tetragonal Sn3Te in P4/mmm, #123, (001) face by r2SCAN+rVV10 -> work function 4.3 eV
hexagonal W2OsN in P63/mmc, #194, (10-10) face by r²SCAN -> work function 5.1 eV
monoclinic Hf2CI2 in P21/m, #11, (20-1) face by r2SCAN+rVV10 -> work function 4.0 eV
Ta3Fe4AlSb2 in P3m1, (11-20) surface, no spin by r²SCAN -> work function 4.3 eV
orthorhombic TbCoGe2 in Cmcm, #63, (001) face, NM calculation by r²SCAN -> work function 4.2 eV
orthorhombic titanium diantimonide in Pnnm, #58, (100) face by r2SCAN+rVV10 -> work function 4.5 eV
tetragonal Sm2WC2 in P42/mnm, #136, (113) face by r²SCAN -> work function 3.4 eV
rhombohedral yttrium hypocarbide in R-3m, #166, (10-14) face by GGA-PBEsol -> work function 2.8 eV [expt.: Y2C (R-3m): work function 2.9 eV (polycrystal, photoelectron spectroscopy)]